Simulation summary

With PBE, we obtain for tetragonal Ta₂VC₃ (space group I4/mmm) (+0.75% isotropic strain within the (001) plane) a density of states within about 0.2 eV of the Fermi level of 0.414 states/eV per atom, an energy relative to the unstrained cell of 2.964 meV/atom and a mean in-plane stress, positive in tension of 5.670 GPa.

In experiments on WTe2 (1T' monolayer, Pmn21), the band gap is 0.06 eV (monolayer, film, ARPES). Calculations on 2H-WTe₂ with rVV10 yield a calculated band gap of 0.80 eV.

As measured, unstrained MgF2 (P42/mnm) has a volume of 10.73 Å³/atom (diffraction). With PET-OMAD-S+D3(BJ) (machine-learned potential), we obtain for rutile MgF₂ (space group P4₂/mnm) (-2.4% isotropic strain within the (001) plane) a volume of 10.5 Å³/atom.

Calculations on tetragonal ordered Sc₀.₂₅In₀.₂₅Al₀.₅N (space group I4̄) (uniaxial strain ∥ [001]: -2.4%) with r2SCAN yield a volume of 12.4 Å³/atom.

Calculations on monoclinic Pt₅Pd₂NiSi₈ (space group Pm) (uniaxial strain ∥ [010]: -1.2%) with r2SCAN yield a density of states within about 0.4 eV of the Fermi level of 0.266 states/eV per atom.

Calculations on hexagonal WSeTe (space group P6̄m2) with PBE yield a calculated band gap of 0.62 eV.

Measurements on MoO2 (P21/c) find a formation enthalpy of -139.5 kcal/mol (298 K). With SCAN, we obtain for cubic MoO₂ (space group Fm3̄m) (remark: doubtful: it includes the strain energy of another functional's geometry) an energy of formation of -2.04 eV/atom.

With HSEsol, we obtain for a free-standing 2D crystal of ScCl₃ an electron affinity of 3.64 eV.

With PBE, we obtain for a free-standing 2D crystal of GeBiInTe₄ (uniaxial strain of +2.4% parallel to the shortest primitive vector) a mean distance to the nearest neighbour of 2.921 Å, a height between the outermost atoms of 10.98 Å, a shortest distance from Ge to its first shell of neighbours of 2.837 Å, a longest distance from Ge to its first shell of neighbours of 2.874 Å and a transverse strain in the plane of -0.672 %.

With r2SCAN, we obtain for cubic PtLi₄ (space group Im3̄m) a calculated band gap of 0.00 eV.

With revPBE, we obtain for tetragonal LaGe₂TaO₈ (space group I4̄m2) a mean electron mass of 0.42 m_e.

Calculations on cubic Li₂LaIn (space group Fm3̄m) with r2SCAN yield a volume of 22.7 Å³/atom.

Calculations on monoclinic Hf₂Ti₂CN₃ (space group Cm) with PET-MAD-S 1.6 (machine-learned potential) yield a bulk modulus of 236 GPa.

With PBE, we obtain for WO3 (space group Cmcm) (-3% uniaxial strain along [100]) (remark: without LO-TO splitting) a top optical phonon of 965 cm-1.

With vdW-DF-cx, we obtain for hexagonal BN (uniaxial strain ∥ [11̄00]: -1%) an energy relative to the unstrained cell of 2.338 meV/atom and a uniaxial stress, positive in tension of -8.577 GPa.

Calculations on rhombohedral ordered Sc₀.₄In₀.₂Ga₀.₄N (space group R3̄m) (fixed Sc₂InAl₂N₅ cell) with LAK (remark: doubtful) yield a hole mass (harmonic mean over directions) of 0.504 m_e.